| compound | symmetry | case | experiment | functional | remark | formation energy [eV/atom] |
|---|---|---|---|---|---|---|
| KTlPb$_{2}$I$_{6}$ (potassium thallium lead iodide) | Amm2 | 1 + 1 superlattice | - | MS2 | doubtful: it includes the strain energy of another functional's geometry | -0.92 |
| WMoP2As2 | Cm, no. 8 | - | - | r2SCAN meta-GGA | - | -0.29 |
| Ga$_{3}$As$_{2}$Sb | I$\bar{4}$m2 | - | - | r²SCAN+D3(BJ) | doubtful: it includes the strain energy of another functional's geometry | -0.33 |
| Zn4S2TeSe | P-4m2 | 2 + 2 superlattice | - | DFT (PBEsol) | - | -0.64 |
| TaS$_{2}$ (tantalum sulfide) | - | free-standing 2D crystal | - | rev-vdW-DF2 | - | -1.09 |
| LaGdGe2Sn2 | Pmm2 | 2 + 2 superlattice | - | MACE-MPA-0 (machine-learned potential) | - | -0.50 |
| PbHfN$_{2}$ (lead hafnium nitride) | Ima2 | - | - | PET-OMat-S (machine-learned potential) | - | -0.75 |
| Sn2Ge2SSeTe2 | Pm | 2 + 2 superlattice | - | DFT-LDA | - | -0.19 |
| CoNiSSe | P$\bar{6}$m2 | 4 + 4 superlattice | - | MACE-MPA-0 (machine-learned potential) | - | -0.22 |
| YGaN2 | P3m1 | - | - | PET-MAD-S 1.6 (machine-learned potential) | - | -1.03 |
| ScLuO$_{3}$ (scandium lutetium oxide) | P3m1 | - | - | MACE-MPA-0 (machine-learned potential) | - | -3.67 |
| Cd$_{2}$MnNiO$_{4}$ (cadmium manganese nickel oxide) | P3m1 | 1 + 1 superlattice | - | DFT-LDA | not the ground state | -0.99 |
| KNbO3 | P4mm | - | KNbO3 (orthorhombic perovskite, Amm2): formation enthalpy -1336 kJ/mol (powder, 298 K, oxide melt solution calorimetry with thermochemical cycle) | SCAN | doubtful: it includes the strain energy of another functional's geometry | -2.85 |
| ordered Sc$_{0.5}$Al$_{0.5}$N | C2/m | - | - | DFT (PBEsol) | - | -1.63 |
| intermetallic W$_{6}$ReMo | Pmmm | 2 + 2 superlattice | - | MACE-MPA-0 (machine-learned potential) | - | 0.14 |
| intermetallic Nb$_{6}$IrAu | P$\bar{4}$m2 | 2 + 2 superlattice | - | SCAN | doubtful: it includes the strain energy of another functional's geometry | -0.41 |
| ScYInGaN$_{4}$ | R$\bar{3}$m | 2 + 2 superlattice | - | r²SCAN+D3(BJ)-ATM | doubtful: it includes the strain energy of another functional's geometry | -1.05 |
| Th$_{2}$P$_{2}$SeS | P2$_{1}$/m | 2 + 2 superlattice | - | MACE-MPA-0 (machine-learned potential) | - | -1.50 |
| CdHgSeTe | R3m | - | - | DFT (PBE) | - | -0.36 |
| Ag$_{2}$InGaSe$_{4}$ (silver indium gallium selenide) | I$\bar{4}$ | 3 + 3 superlattice | - | SevenNet-0 (machine-learned potential) | - | -0.45 |
| TiNbSi2 | Immm | - | - | DFT (PBE) | - | -0.46 |
| intermetallic Ni$_{2}$SnBi | P$\bar{3}$m1 | 4 + 4 superlattice | - | r2SCAN meta-GGA | - | -0.09 |
| Pb$_{3}$CdTe$_{2}$Se$_{2}$ | Cm | 1 + 1 superlattice | - | DFT (PBEsol) | - | -0.42 |
| Fe2TeSeS2 | Pm | 2 + 2 superlattice | - | DFT (PBEsol) | - | -0.45 |
| BaSrZnMoO$_{6}$ | F$\bar{4}$3m | 1 + 1 superlattice | - | DFT-LDA | - | -2.71 |
| Nb$_{2}$TiMoN$_{4}$ (niobium titanium molybdenum nitride) | P$\bar{3}$m1 | 2 + 2 superlattice | - | DFT (PBEsol) | - | -1.38 |
| Zn$_{6}$SSe$_{5}$ | Cm | - | - | PBEsol+D3 | doubtful: it includes the strain energy of another functional's geometry | -0.67 |
| CdZnSSe | P3m1 | - | - | DFT (PBEsol) | - | -0.65 |
| 2H delafossite CuGaO$_{2}$ | - | - | - | DFT-LDA | - | -1.54 |
| PtSSe | - | free-standing 2D crystal | - | r²SCAN+rVV10 | - | -0.38 |
| intermetallic HfTiPdZn | P4/mmm | 2 + 2 superlattice | - | MACE-MPA-0 (machine-learned potential) | - | -0.36 |
| Co2Zn2O2TeSe | P3m1 | 1 + 1 superlattice | - | DFT (PBEsol) | - | -0.29 |